compound, space group, system, observed, method, remark, result
MnFe2Al, Immm, "Ga substituting for Al, under +0.75% of biaxial strain in the (100) plane ({110} on the underlying cubic axes), 1 in 8", -, optB88-vdW, -, net μ_spin per cell 0.014 Bohr magnetons; maximum spin magnetic moment on a single atom 2.137 Bohr magnetons
hexagonal gadolinium chloride, -, -, -, GGA-PBEsol, -, theoretical E_gap 2.22 eV
Pb4S2SeTe, R3m, "(11-20) surface, 11.0 Å film", -, GGA-PBE, -, VBM depth below vacuum 4.65 eV
ZnO (zinc oxide), -, -, "volume = 11.90 Å³/atom (293 K, diffraction)", GGA-PBEsol, -, volume 11.8 Å³/atom
orthorhombic-I HfO2, Pbca, -, HfO2 (phase not stated): formation enthalpy = -266 kcal/mol (298 K), GGA-PBEsol, -, formation energy from the elements -3.68 eV per atom
GeSiO4, "C222_1, #20", "(110) facet, film 15.2 angstroms in thickness", -, HSE06@PBE, -, VBM depth below vacuum 9.64 eV
Al2Nb3Ti3C4, "P3m1, #156", -, -, r2SCAN meta-GGA, -, cell length a 3.108 angstrom; unit-cell edge length c 18.77 angstrom
SnGeSi10, "Pm, #6", -, -, PET-MAD-S 1.6 (machine-learned potential), -, longitudinal wave speed cL in a polycrystal 6.938 km/s; polycrystalline shear wave velocity 4.036 km/s; Debye temperature ΘD from the average sound velocity 480.1 K
alpha-calcium digermanide, -, "(11-20) facet, film 8.0 angstroms in thickness", -, PBE+D3(BJ), -, VBM depth below vacuum 4.15 eV
NbWS3Te, "P3m1, #156", "neutral point defect V_W, pure-element reservoirs, 24-atom supercell", -, r²SCAN+rVV10, -, defect formation energy 5.81 eV
Cd3SeTe2, "Imm2, #44", "(100) facet, film 4.5 angstroms in thickness", -, GGA-PBEsol, -, mean nearest-neighbour distance 2.627 angstrom; separation of the film's two opposite outermost atomic planes 2.936 angstrom; shortest interatomic distance 2.560 angstrom
wilkmanite (trinickel tetraselenide), "C2/m, #12", "(001) facet, film 10.5 angstroms in thickness", -, PW91, -, density of electronic states g(E) within roughly 0.2 eV on either side of the Fermi level 0.783 states/eV per atom
Sn8CuAu, "C222, #21", "(010) facet, film 17.4 angstroms in thickness", -, GGA-PBEsol, doubtful, density of electronic states g(E) within roughly 0.2 eV on either side of the Fermi level 0.495 states/eV per atom
ZnHgSe2, "P3m1, #156", "(11-20) facet, film 4.1 angstroms in thickness", -, RPBE, -, conduction band minimum below the vacuum level 3.42 eV
TiCrAlC, P-3m1, "(10-10) surface, 10.3 Å film", -, GGA-PBEsol, doubtful, theoretical E_gap 0.00 eV
Si8Ge6SnC, "Cm, #8", -, -, GGA-PBEsol, -, D_calc 4.032 g/cm^3; mean nearest-neighbour distance 2.275 angstrom; cell length a 12.67 angstrom; unit-cell edge length b 7.718 angstrom; unit-cell edge length c 9.142 angstrom; angle between the a and c axes of the conventional cell 133.2 °